DFT results

BaLaNO [R3m] (-1.6% (0001) biaxial strain) was studied in r2SCAN, where its cell volume per atom equals 19.5 Å³ per atom.
NpAl3 [Pm-3m] (+3% uniaxial strain along [110]) was studied in r2SCAN (remark: not the ground state; doubtful; without LO-TO splitting), where its highest Γ-point phonon frequency equals 271 cm-1.
NbWCo4 [F-43m] was studied in PBEsol, where its calculated Eg equals 0.00 eV.
When MgGeO3 (Pbca) is measured, the optical gap is 5.68 eV (polycrystal, 295 K, diffuse reflectance). Within TM, MgGeO₃ [R3] is found to have a calculated Eg of 3.09 eV.
Within PET-OMat-S (machine-learned potential), Sc₂In₂Al₃Sb₇ [Cm] (remark: doubtful: it relaxed to a cell whose proportions differ from the given one's by over 8%; without LO-TO splitting) is found to have a highest Γ-point phonon frequency of 252 cm-1.
Within MACE-MPA-0 (machine-learned potential), Cd4Se3Te [Cm] is found to have a cell volume per atom of 31.9 Å³ per atom.
Within PBEsol, Ba₂RuHgN [P4/mmm] is found to have a stiffness matrix element C33 of 279.9 GPa, a stiffness matrix element C44 of 22.46 GPa, a Poisson's ratio (Voigt–Reuss–Hill average) of 0.297, an aggregate compressional wave velocity VP of 3.634 km/s, a polycrystalline transverse sound velocity of 1.952 km/s and a ΘD (elastic) of 222.6 K.
Within PET-MAD-S 1.6 (machine-learned potential), Au2AgIn2Sn [R3m] (-3.6% biaxial strain in the (0001) plane) is found to have an E_strain of 15.51 meV/atom and a half-trace of the in-plane stress tensor (compression negative) of -2.975 GPa.
V₂FeCu₅ [P4̄m2] was studied in PBEsol, where its cell volume per atom equals 11.7 Å³ per atom.
Within PBEsol+SOC, ZnIn2SnN4 [Pm] (on the lattice of ZnGa2SnN4) is found to have a calculated Eg of 0.00 eV.
Rh₂Pd₃Pt₃ [C222] was studied in PET-OMAD-S (machine-learned potential), where its compression modulus equals 246 GPa.
UCo₂Ni₂In [P4̄m2] was studied in r2SCAN, where its electronic density of states near the Fermi level (within about 0.4 eV) equals 1.071 states/eV per atom and its energy relative to the Imm2 ordering equals -3.009 meV/atom.